First-principles data

TiCoCu2 [Pmmm], -0.75% uniaxial strain along [100]
functional: PBE
density of states within about 0.2 eV of the Fermi level: 0.606 states/eV per atom
mean Fermi velocity: 3.245 10⁵ m/s
spin polarisation near the Fermi level: -18.42 %
largest spin moment on one atom: 0.632 μB
energy relative to the unstrained cell: 0.314 meV/atom
uniaxial stress, positive in tension: -1.180 GPa

Y2PCl3 [P4/mmm], +1.5% biaxial strain in the (100) plane
functional: PBE
remark: doubtful
density of states within about 0.2 eV of the Fermi level: 0.254 states/eV per atom

RuRhTi₂ [P4/mmm]
functional: PW91
density of states within about 0.2 eV of the Fermi level: 0.786 states/eV per atom
mean Fermi velocity: 3.846 10⁵ m/s

Mn₆AlSn [P6̄m2]
functional: PBE
remark: not the ground state
density of states within about 0.2 eV of the Fermi level: 1.139 states/eV per atom
spin polarisation near the Fermi level: -0.97 %
largest spin moment on one atom: 1.921 μB

Cr3Si-type Mo₃Pt
functional: r2SCAN
remark: doubtful
density of states within about 0.2 eV of the Fermi level: 0.900 states/eV per atom

NbWS₃Te [P3m1], (0001)-plane biaxial strain: -3%
functional: rev-vdW-DF2
density of states within about 0.2 eV of the Fermi level: 0.323 states/eV per atom

ordered W₀.₂₅Mo₀.₇₅Ru [P6̄m2]
functional: WC
density of states within about 0.2 eV of the Fermi level: 0.909 states/eV per atom

RuNbN₂ [P4/mmm]
functional: AM05
density of states within about 0.2 eV of the Fermi level: 0.562 states/eV per atom
mean Fermi velocity: 3.920 10⁵ m/s

Ni₃Sn₄ [C2/m]
functional: LDA
density of states within about 0.2 eV of the Fermi level: 0.398 states/eV per atom

Fe₆AlSbN₂ [I4̄2m], cell parameters taken from Fe₆AlAsN₂
functional: PBE
remark: doubtful: the cell's symmetry or starting geometry may have kept it from a lower structure
density of states within about 0.2 eV of the Fermi level: 0.742 states/eV per atom
spin polarisation near the Fermi level: 20.73 %
largest spin moment on one atom: 1.227 μB

L21 MnNi₂In
functional: PW91
density of states within about 0.2 eV of the Fermi level: 0.684 states/eV per atom
mean Fermi velocity: 4.685 10⁵ m/s
spin polarisation near the Fermi level: -34.18 %
largest spin moment on one atom: 3.462 μB
experimental value: ordered moment 3.7 μB (for Mn, 15 K, XMCD)

LaCrGe3 [P63/mmc], -2% biaxial strain in the (0001) plane
functional: LDA
density of states within about 0.2 eV of the Fermi level: 0.385 states/eV per atom
spin polarisation near the Fermi level: -57.95 %
largest spin moment on one atom: 1.203 μB
experimental value: unstrained LaCrGe3 (hexagonal BaNiO3-type, P63/mmc): ordered moment 1.25 μB (for Cr)

AuCu3-type LaBi₃
functional: rSCAN
density of states within about 0.2 eV of the Fermi level: 0.543 states/eV per atom

cubic perovskite SrNbO₃
functional: r2SCAN
remark: doubtful
density of states within about 0.2 eV of the Fermi level: 0.248 states/eV per atom

LiFe2ZnAs2 [P4mm], +1% uniaxial strain along [001]
functional: PBE
density of states within about 0.2 eV of the Fermi level: 0.576 states/eV per atom
energy relative to the unstrained cell: 0.766 meV/atom
uniaxial stress, positive in tension: 1.463 GPa

Pt3SSe5 [P3m1], +1% biaxial strain in the (0001) plane
functional: optB88-vdW
density of states within about 0.2 eV of the Fermi level: 0.206 states/eV per atom

Cu₃PSb [Pmm2]
functional: PBE
remark: doubtful
density of states within about 0.2 eV of the Fermi level: 0.368 states/eV per atom

α-MnTe [P6₃/mmc]
functional: LDA
remark: doubtful
density of states within about 0.2 eV of the Fermi level: 0.309 states/eV per atom

Mn₃PtNi₂Sb₃ [P3m1]
functional: LDA
density of states within about 0.2 eV of the Fermi level: 0.247 states/eV per atom
spin polarisation near the Fermi level: 95.37 %
largest spin moment on one atom: 3.841 μB

2H-NbSe2 [P63/mmc], +0.5% biaxial strain in the (0001) plane
functional: optB88-vdW
density of states within about 0.2 eV of the Fermi level: 0.933 states/eV per atom

CaPd₅ [P6/mmm], (0001)-plane biaxial strain: -1.6%
functional: PBE
density of states within about 0.2 eV of the Fermi level: 0.916 states/eV per atom
energy relative to the unstrained cell: 6.254 meV/atom
mean in-plane stress, positive in tension: -3.475 GPa

PbSnPF [Amm2]
functional: r2SCAN
density of states within about 0.2 eV of the Fermi level: 0.193 states/eV per atom
mean Fermi velocity: 5.323 10⁵ m/s

B2 PdAl [Pm3̄m]
functional: PBEsol
density of states within about 0.2 eV of the Fermi level: 0.319 states/eV per atom
mean Fermi velocity: 9.740 10⁵ m/s

rock salt HfN [Fm3̄m], pressure: 3 GPa
functional: PBE
density of states within about 0.2 eV of the Fermi level: 0.306 states/eV per atom
mean Fermi velocity: 10.82 10⁵ m/s
Drude plasma energy (mean over directions): 9.223 eV
resistivity times mean free path, ρλ (mean over directions): 6.564 10⁻¹⁶ Ω m²
experimental value: HfN (Fm-3m): plasma energy 8.09 eV (film, 295 K, Drude-Lorentz fit to published optical spectra)